DFT results

At the PBE level, rhombohedral BiLi₆KO₆ (space group R3̄m) ([11̄00] axis strained uniaxially by +0.5%) shows a unit-cell edge length a of 8.546 Å, a cell parameter along the c axis of 7.373 Å, a ρ of 4.136 g/cc, an average distance from each atom to its closest neighbor of 2.059 Å, a shortest bond length from O to its first coordination sphere of 1.966 Å and a longest O–neighbour distance in the first coordination sphere of 2.166 Å. As measured, unstrained BiLi6KO6 (R-3m) has a = 8.416, c = 7.294 Å (experiment). According to PBE, rock-salt TiN (space group Fm-3m) has a unit-cell edge length a of 4.249 Å, a ρ of 5.356 g/cc and an average distance from each atom to its closest neighbor of 2.125 Å. In the lab, it shows a = 4.24 Å and a density of 5.43 g/cm³ (theoretical density). At the PBEsol level, NiAs-type molybdenum mononitride ([0001] axis strained uniaxially by -0.5%) shows a unit-cell edge length a of 2.901 Å, a cell parameter along the c axis of 5.408 Å, a ρ of 9.262 g/cc, an average distance from each atom to its closest neighbor of 2.153 Å, a shortest bond length from N to its first coordination sphere of 2.153 Å and a longest N–neighbour distance in the first coordination sphere of 2.153 Å. As measured, unstrained MoN (hexagonal) has a density of 9.18 g/cm³ (theoretical density). At the PBE level, hcp elemental thallium shows a unit-cell edge length a of 3.613 Å, a cell parameter along the c axis of 5.501 Å, a ρ of 10.92 g/cc and an average distance from each atom to its closest neighbor of 3.452 Å. Measurements on it find a = 3.456, c = 5.526 Å (α, 293 K) and a density of 11.85 g/cm³ (α, hexagonal, 293 K). At the PBEsol level, In2GaAlSb4 (space group Pm) shows a unit-cell edge length a of 6.325 Å, a b lattice parameter of 4.471 Å, a cell parameter along the c axis of 8.955 Å, a ρ of 5.333 g/cc, an average distance from each atom to its closest neighbor of 2.694 Å and a lattice angle β of the conventional cell of 90.04 °. According to r2SCAN, monoclinic Ga₆AsSb₅ (space group Cm) (+0.5% equibiaxial strain in (001)) has a unit-cell edge length a of 18.70 Å, a b lattice parameter of 4.313 Å, a cell parameter along the c axis of 8.563 Å, a ρ of 5.447 g/cc, an average distance from each atom to its closest neighbor of 2.594 Å and a shortest bond length from Ga to its first coordination sphere of 2.494 Å. According to PBEsol, rhombohedral ZnGeN₂ (zinc germanium dinitride) (space group R3̄m) has a unit-cell edge length a of 2.957 Å, a cell parameter along the c axis of 15.07 Å, a ρ of 7.249 g/cc, an average distance from each atom to its closest neighbor of 2.078 Å, a shortest bond length from N to its first coordination sphere of 2.033 Å and a longest N–neighbour distance in the first coordination sphere of 2.213 Å. At the PBEsol level, orthorhombic CoMoSi (space group Amm2) ([001] axis strained uniaxially by +0.5%) shows a unit-cell edge length a of 7.367 Å, a b lattice parameter of 4.783 Å, a cell parameter along the c axis of 8.176 Å, a ρ of 8.436 g/cc, an average distance from each atom to its closest neighbor of 2.400 Å and a shortest bond length from Mo to its first coordination sphere of 2.656 Å. According to rev-vdW-DF2, orthorhombic NbMnS₄ (space group Amm2) (+2.4% equibiaxial strain in (100)) has a unit-cell edge length a of 11.61 Å, a b lattice parameter of 3.371 Å, a cell parameter along the c axis of 5.723 Å, a ρ of 4.095 g/cc, an average distance from each atom to its closest neighbor of 2.401 Å and a shortest bond length from Nb to its first coordination sphere of 2.473 Å. At the PBEsol level, orthorhombic Sn₂GeC (space group I2₁2₁2₁) (+3.6% equibiaxial strain in (001)) shows a unit-cell edge length a of 5.756 Å, a b lattice parameter of 5.915 Å, a cell parameter along the c axis of 10.04 Å, a ρ of 6.255 g/cc, an average distance from each atom to its closest neighbor of 2.267 Å and a shortest bond length from Sn to its first coordination sphere of 2.236 Å. According to PBEsol, Cu5AuSn2 (space group Amm2) has a unit-cell edge length a of 4.281 Å, a b lattice parameter of 5.696 Å, a cell parameter along the c axis of 9.682 Å, a ρ of 10.58 g/cc, an average distance from each atom to its closest neighbor of 2.631 Å and a shortest bond length from Cu to its first coordination sphere of 2.571 Å. At the PBE level, ScAuGe (space group F-43m) shows a unit-cell edge length a of 6.284 Å, a ρ of 8.419 g/cc and an average distance from each atom to its closest neighbor of 2.721 Å. At the r2SCAN level, cubic potassium cadmium trifluoride (space group Pm3̄m) shows a unit-cell edge length a of 4.386 Å, a ρ of 4.104 g/cc and an average distance from each atom to its closest neighbor of 2.374 Å. At the LDA level, rhombohedral NaFeO₂ (sodium ferrite) (space group R3̄m) ([0001] axis strained uniaxially by +1.6%) shows a unit-cell edge length a of 2.845 Å, a cell parameter along the c axis of 15.46 Å, a ρ of 5.094 g/cc, an average distance from each atom to its closest neighbor of 2.009 Å, a shortest bond length from Fe to its first coordination sphere of 1.916 Å and a longest Fe–neighbour distance in the first coordination sphere of 1.916 Å. In experiments on unstrained NaFeO2 (F5_1 type, R-3m), a = 3.03, c = 15.96 Å. In experiments on unstrained NaFeO2 (phase not stated), the density is 4.05 g/cm³. At the PBE level, trigonal Mn₂SrAs₂ (space group P3̄m1) (+0.8% equibiaxial strain in (0001)) shows a unit-cell edge length a of 4.255 Å, a cell parameter along the c axis of 7.253 Å, a ρ of 5.072 g/cc, an average distance from each atom to its closest neighbor of 2.585 Å, a shortest bond length from Sr to its first coordination sphere of 3.168 Å and a longest Sr–neighbour distance in the first coordination sphere of 3.168 Å. Experiment gives Mn2SrAs2 (trigonal, corrugated honeycomb Mn layers, P-3m1) a = 4.29, c = 7.24 Å (single crystal, 5 K, single-crystal neutron diffraction). According to PBEsol, cubic Laves phase Pt₂Na has a unit-cell edge length a of 7.478 Å, a ρ of 13.12 g/cc and an average distance from each atom to its closest neighbor of 2.796 Å. In experiments on it, a = 7.48 Å (C15 Cu2Mg type).